DFT results

According to PET-MAD-S 1.6 (machine-learned potential), AlGa2P2As (Imm2) has an arithmetic mean of the Voigt and Reuss shear moduli of 45.64 GPa and a modulus of elasticity (Hill average) of 113.4 GPa.
When Cu (Fm-3m) is measured, the shear modulus is 46 GPa (99.90% pure), the Young's modulus is 120 GPa (hard drawn), the C11 is 168.4 GPa (cubic, single crystal, 298 K), the C12 is 121.4 GPa (single crystal, 300 K), the C44 is 75.3 GPa and the Poisson's ratio is 0.35 (fcc, 293 K). According to GFN1-xTB (tight binding), copper (Cu) (Fm-3m) has an arithmetic mean of the Voigt and Reuss shear moduli of 21.34 GPa, a modulus of elasticity (Hill average) of 58.27 GPa, an elastic stiffness coefficient c11 of 89.45 GPa, an elastic stiffness coefficient c12 of 63.40 GPa, an elastic stiffness coefficient c44 of 29.70 GPa and a Poisson's ratio from the Hill-averaged bulk and shear moduli of 0.365.
At the EAM (force field) level, Ni2Ag3Cu11 (P3m1) shows an arithmetic mean of the Voigt and Reuss shear moduli of 26.18 GPa, a modulus of elasticity (Hill average) of 73.12 GPa, an elastic stiffness coefficient c11 of 144.3 GPa, an elastic stiffness coefficient c12 of 106.2 GPa, an elastic stiffness coefficient c13 of 86.24 GPa and an elastic stiffness coefficient c33 of 222.5 GPa.
According to EAM (force field), FeCo2Ni4Cu (Pmm2) has an arithmetic mean of the Voigt and Reuss shear moduli of 69.44 GPa, a modulus of elasticity (Hill average) of 182.5 GPa, a Poisson's ratio from the Hill-averaged bulk and shear moduli of 0.314, a polycrystalline P-wave velocity of 5.403 km s⁻¹, a shear sound speed (polycrystalline) of 2.812 km s⁻¹ and an elastic Debye temperature θ_D of 419.3 K.